Computed values

LaMn2AlGaB (space group P4mm); PBEsol+SOC; calculated band gap 0.0 eV
Al4NP3 (space group Amm2), at the lattice parameters of Ga4NP3; HSE06; calculated band gap 0.5 eV
alpha-hexacelsian (BaAl2Si2O8); r2SCAN+rVV10; calculated band gap 5.4 eV
CaZn3S2Se2 (space group R3m); r2SCAN+rVV10; calculated band gap 1.7 eV
CdPbSSe (space group P-6m2); r2SCAN+rVV10; calculated band gap 0.9 eV
CsCd2BO3Cl2 (space group R32); HSE06; calculated band gap 4.2 eV
Cd2ZnSeTe2 (space group I-4m2); B1WC (remark: doubtful: the k-mesh, or the interpolation on it, may be too coarse); calculated band gap 1.4 eV
Rb5LiSOTe (space group P4mm); evGW0@r2SCAN; calculated band gap 3.0 eV
M-YTaO4 (space group C2/c), at 3 GPa; LDA; calculated band gap 4.1 eV; vs measured: YTaO4 (C2/c) at ambient pressure: band gap = 5.0 eV (transmittance)
MnGa2S2Se2 (space group P1); HSE06; calculated band gap 2.8 eV
GeSi2 (space group P3m1), under uniaxial strain of -1.2% in the [0001] direction; GFN1-xTB (tight binding); calculated band gap 0.3 eV
Cu7Te (space group Fm-3m), at the lattice parameters of Pd7Te; HSE06; calculated band gap 0.0 eV
Li3Zr3PdPt2Ga3 (space group Imm2); HSE06; calculated band gap 1.5 eV
Ti4PdHg (space group P4/mmm), on the lattice of Zr4PdHg; HSE06; calculated band gap 0.0 eV
CsKPdO2 (space group C2/m), at the lattice parameters of KRbPdO2; HSE06; calculated band gap 3.1 eV
FeB-type HfSi; LAK; calculated band gap 0.0 eV
ScGe (space group Cmcm); LDA; calculated band gap 0.0 eV
LaScIn2N4 (space group C2/m); HSE06; calculated band gap 2.4 eV
InGa6As7 (space group I-4m2); BEEF-vdW; calculated band gap 0.0 eV
GaNbO4 (space group F-43m), +0.75% uniaxial strain along [110]; HSE06; calculated band gap 6.6 eV
SrAu2Ga (space group C2/m), at the lattice parameters of SrCu2Ga; HSE06; calculated band gap 0.0 eV
Hf4VRu (space group P4/mmm); SCAN (remark: not the ground state); calculated band gap 0.0 eV
chalcopyrite AgGaSe2 (space group I-42d), +0.8% uniaxial strain along [110]; HSE06; calculated band gap 1.4 eV; vs measured: unstrained AgGaSe2 (I-42d): band gap = 1.7 eV (optical absorption edge)
Ag3Y6Al2In (space group Immm), at the lattice parameters of Mg3Y6Al2In; HSE12s; calculated band gap 0.0 eV
MgCd3Hg2Te6 (space group P3m1), +3.6% [1-100] uniaxial strain, lateral dimensions fixed; TPSSh; calculated band gap 0.7 eV
KBr2 (space group C2/m), +4.5% biaxial strain in the (100) plane; PBE0-1/3; calculated band gap 4.8 eV
Ba2VS2Se2 (space group I4/mmm), on the lattice of Ba2TaS2Se2; r2SCAN; calculated band gap 0.0 eV
TiAuIn (space group F-43m); HSE06; calculated band gap 0.7 eV
Nb3Ru4Mo (space group P4/mmm); HSE06; calculated band gap 0.0 eV
PbB2SO2F2 (space group Cm); LDA; calculated band gap 2.9 eV
PbMnBr2I2 (space group C2/m); rVV10; calculated band gap 1.3 eV
Sr2PtSe (space group P4/mmm), on the lattice of Ba2PtSe; TM; calculated band gap 1.1 eV